As1 Cd1 Cl1 Mg1 [P3m1, trigonal], (11-20)-oriented surface, film 6.6 angstroms in thickness by DFT (r2SCAN) -> ionization potential 5.23 eV
4H-SiC [P63mc], (10-10) surface, 10.7 Å film, hydrogen-capped by PBEsol+D3 -> ionization potential 5.02 eV
ordered SnS<sub>1.5</sub>Se<sub>0.5</sub>, 2D sheet by HSE03 -> ionization potential 6.66 eV
Ga1 Sb1 Se2 Te1 [R3m, rhombohedral], 2D sheet, 1-layer by revPBE+D3(BJ) (remark: doubtful) -> ionization potential 4.31 eV
GeC (germanium carbide) [P6<sub>3</sub>/mmc, hexagonal], 2D sheet, 1-layer by rSCAN -> ionization potential 5.07 eV
Ga3SbAs2 [P3m1], (11-20) surface, 8.4 Å film by PBE+D3(BJ) -> ionization potential 4.68 eV
ordered PbS<sub>0.5</sub>Se<sub>0.5</sub> [P4mm, tetragonal], (110)-oriented surface, film 9.2 angstroms in thickness by DFT-LDA -> ionization potential 4.59 eV
Al1 As3 Ga1 In1 [P3m1, trigonal], (11-20)-oriented surface, film 4.2 angstroms in thickness by rVV10 -> ionization potential 5.39 eV
Br1 F1 N2 Ti2 [Pmm2, orthorhombic], 2D sheet, 1-layer by PBE+D3(BJ) (remark: doubtful) -> ionization potential 6.55 eV
Nb<sub>2</sub>O<sub>5</sub> (niobium pentoxide) [Pmmn, orthorhombic], (010)-oriented surface, film 12.9 angstroms in thickness by PW91 -> ionization potential 5.85 eV [experiment: Nb2O5 (phase not stated): ionisation energy 7.79 eV]
1T-hafnium diselenide [P-3m1, trigonal], 2D sheet, 4L by HSE06@PBE -> ionization potential 5.86 eV
K1 S2 Sb1 [C2/c, monoclinic], (001)-oriented surface, film 14.8 angstroms in thickness by PBE+D3(BJ) -> ionization potential 4.84 eV
Ge3 Si2 Sn1 [I-4m2, tetragonal], (100)-oriented surface, H-terminated 6.1 Å slab by optB86b-vdW -> ionization potential 4.59 eV
Pb2SO, sheet by DFT (PBE) -> ionization potential 4.13 eV
As1 Ga1 In1 P1 [R3m, rhombohedral], (11-20)-oriented surface, film 8.1 angstroms in thickness by PW91 -> ionization potential 5.03 eV
baddeleyite-type titanium dioxide [P2<sub>1</sub>/c, monoclinic], (010)-oriented surface, film 4.9 angstroms in thickness by DFT (PBEsol) -> ionization potential 6.69 eV [experiment: TiO2 (phase not stated): ionisation energy 7.3 eV]
orthorhombic germanium selenide, 2D sheet, 2L by rev-vdW-DF2 -> ionization potential 4.73 eV [experiment: GeSe (orthorhombic (GeS-type, Pnma)): ionisation energy 5.47 eV (photoemission)]
InGaN2 [Pmc21], (010) surface, 17.7 Å film by HSE06@PBE -> ionization potential 5.86 eV
SnSi3 [Pmn21], (100) surface, 6.0 Å film, hydrogen-capped by DFT (r2SCAN) -> ionization potential 4.94 eV
Ge1 Pb1 S1 Se1 [Pmn2<sub>1</sub>, orthorhombic], (010)-oriented surface, film 11.5 angstroms in thickness by DFT (PBE) -> ionization potential 3.80 eV
cubic boron arsenide [F-43m, cubic], (110)-oriented surface, film 15.2 angstroms in thickness by DFT-LDA -> ionization potential 5.33 eV
beta-yttrium disilicate, (110)-oriented surface, film 5.4 angstroms in thickness by vdW-DF-cx -> ionization potential 5.96 eV
InSbTe3 [R3m], sheet, 1 layer by DFT-LDA (remark: doubtful) -> ionization potential 5.39 eV
chalcopyrite CuGaSe2 [I-42d], (110) surface, 6.0 Å film by PBE+D3 -> ionization potential 5.23 eV
t-zirconia, (100)-oriented surface, film 3.6 angstroms in thickness by DFT (PBEsol) -> ionization potential 6.14 eV
B2 Hg3 O6 [R-3c, rhombohedral], 2D sheet, 1-layer by DFT-LDA -> ionization potential 6.65 eV
ZrPtS2Se2 [Pm], sheet, 2 layers by r2SCAN+rVV10 (remark: doubtful) -> ionization potential 6.15 eV
MgSnCS [R3m], (11-20) surface, 3.8 Å film by DFT (PBEsol) -> ionization potential 5.27 eV
C (carbon), substitutional Si impurity in a sheet, 1-in-32 replacement by PBE+D4 (remark: doubtful) -> ionization potential 4.47 eV
ordered InP<sub>0.5</sub>Sb<sub>0.5</sub> [R3m, rhombohedral], (11-20)-oriented surface, film 8.8 angstroms in thickness by DFT (PBE) (remark: doubtful: the smearing may have much effect on the result) -> ionization potential 4.84 eV
ordered Hf<sub>0.75</sub>Zr<sub>0.25</sub>Se<sub>2</sub> [P2/m, monoclinic], 2D sheet, 2L by hybrid DFT (HSE06) -> ionization potential 5.95 eV
MgTiO<sub>3</sub> (magnesium titanate), (0001)-oriented film, thickness of about 9 Å, with substitution of the outermost Ti by Ge by DFT (PBE) -> ionization potential 7.20 eV